DFT results

Ge1 Sc2 Te1 (space group P6_3/mmc), under uniaxial strain of +2.4% in the [11-20] direction; r²SCAN; density of states within about 0.2 eV of the Fermi energy 0.156 states/eV per atom; strain energy per atom 4.151 meV per atom; σ_uniaxial (tensile > 0) 2.382 GPa
Cu7 Pd1 (space group Fm-3m); HISS; density of states within about 0.2 eV of the Fermi energy 0.170 states/eV per atom
Ta2HfSiC4 (space group P3m1); OFR2; density of states within about 0.2 eV of the Fermi energy 0.346 states/eV per atom
Al1 Co2 Fe1 (space group Fm-3m), (001) in-plane biaxial strain of -1%; HISS; density of states within about 0.2 eV of the Fermi energy 0.412 states/eV per atom; near-E_F spin polarization -42.11 %; maximum site-projected spin moment 3.266 μB; strain energy per atom 9.571 meV per atom; mean biaxial stress (tension positive) -3.585 GPa [lab value: CoFe0.5Al0.5 (Pm-3m): ordered moment 2.68 μB (film, 10 nm, for Fe, 300 K, XMCD sum rules)]
Al1 Lu1 O1 Y2 (space group P4/mmm); WC; density of states within about 0.2 eV of the Fermi energy 0.605 states/eV per atom
Co1 Mo3 (space group Pm-3n), cell parameters taken from Mo3Al; HSE; density of states within about 0.2 eV of the Fermi energy 0.598 states/eV per atom; near-E_F spin polarization -1.53 %; maximum site-projected spin moment 2.287 μB
Ir2 Nb2 Sr1 (space group I4/mmm); DFT-LDA; density of states within about 0.2 eV of the Fermi energy 0.510 states/eV per atom
SrLa (space group P-6m2), on the lattice of CaLa; DFT-LDA; density of states within about 0.2 eV of the Fermi energy 1.614 states/eV per atom; ⟨v_F⟩ 2.447 10⁵ m/s